hexagonal KLi5Nb6O12 (space group P6_3/mmc) by hybrid DFT (HSE06) -> computed band gap 2.4 eV
trigonal Zr3FeAl5 (space group P-3m1) by DFT (r2SCAN) -> computed band gap 0.0 eV
orthorhombic CsEuF4 (space group Pnma) by hybrid DFT (HSE06) -> computed band gap 4.7 eV
tetragonal Cu3NbO4 (space group I-42m) by DFT (r2SCAN) -> computed band gap 0.0 eV
orthorhombic TiSiO2F4 (space group Cmme) by hybrid DFT (HSE06) -> computed band gap 4.0 eV
tetragonal B2CS (space group I-42d) by hybrid DFT (HSE06) -> computed band gap 2.2 eV
tetragonal ordered Hg0.25Zn0.75S (space group I-42m) by hybrid DFT (HSE06) -> computed band gap 2.4 eV
orthorhombic Cd16Zn16OTe31 (space group Cmm2) by DFT (r2SCAN) -> computed band gap 0.8 eV
tetragonal LaAsO4 (space group I4_1/amd) by hybrid DFT (HSE06) -> computed band gap 6.2 eV
orthorhombic Sm(HSeO3)(SeO3)·2H2O (space group P2_12_12_1) by hybrid DFT (HSE06) (remark: 4f levels left out) -> computed band gap 6.0 eV
hexagonal Sc4N3Br (space group P6_3/mmc) by DFT (r2SCAN) -> computed band gap 0.0 eV
rhombohedral FeSc2AlO6 (space group R3) by hybrid DFT (HSE06) -> computed band gap 3.9 eV
orthorhombic Cs2SiP2 (space group Ibam), start: r²SCAN by GW (G₀W₀@r2SCAN) -> computed band gap 2.6 eV
Sr2CaWO6 (space group P21/c) by PBE0 -> computed band gap 5.5 eV [observed: optical gap = 3.6 eV (at room temperature, from the onset of optical absorption)]
trigonal Y2AlSiSe4 (space group P-3m1) by hybrid DFT (HSE06) -> computed band gap 1.0 eV
Ta3NbO4(AsO4)4 (space group P21) by an optimally tuned hybrid with spin-orbit coupling -> computed band gap 5.9 eV